Computed values

ordered InGa0.5Al0.5O3 (R3) by MACE-MPA-0+D3(BJ) (machine-learned potential) => formation enthalpy -2.2 eV atom⁻¹
GaInO<sub>3</sub> (No. 12) by DFT-PBEsol => formation enthalpy -1.7 eV atom⁻¹
GeSb<sub>2</sub>Se<sub>4</sub>, free-standing 2D crystal by PBE+D2 (remark: doubtful: it includes the strain energy of another functional's geometry) => formation enthalpy -0.2 eV atom⁻¹
MoTaN<sub>2</sub> (No. 156) by PET-OMat-S (machine-learned potential) => formation enthalpy -0.5 eV atom⁻¹
Bi<sub>2</sub>Ag<sub>3</sub>PS<sub>6</sub> (No. 164) by DFT-PBE => formation enthalpy -0.1 eV atom⁻¹
Pd<sub>3</sub>Ca<sub>2</sub>Ba<sub>2</sub>MgO<sub>8</sub> (No. 123) by MACE-MPA-0 (machine-learned potential) => formation enthalpy -1.8 eV atom⁻¹
OsTaBa<sub>2</sub>O<sub>6</sub> (No. 123) by rSCAN (remark: doubtful: it includes the strain energy of another functional's geometry) => formation enthalpy -2.6 eV atom⁻¹
Zr<sub>2</sub>BiLiO<sub>6</sub> (No. 146) by DFT-PBEsol => formation enthalpy -2.7 eV atom⁻¹
silicon(IV) selenide (No. 152) by PET-OMat-S+D3(BJ) (machine-learned potential) => formation enthalpy -0.3 eV atom⁻¹ [measured: SiSe2 (Ibam): formation enthalpy = -180 kJ/mol, or -0.61 eV/atom (298 K, thermochemical tables)]
Ru<sub>3</sub>Mn<sub>3</sub>Ge<sub>2</sub> (No. 38) by vdW-DF-cx (remark: doubtful: it includes the strain energy of another functional's geometry) => formation enthalpy 0.0 eV atom⁻¹
NbYB<sub>4</sub> (No. 47) by DFT-PBEsol => formation enthalpy -0.8 eV atom⁻¹
GaAlSbBi (No. 156) by PET-OMat-S (machine-learned potential) => formation enthalpy 0.0 eV atom⁻¹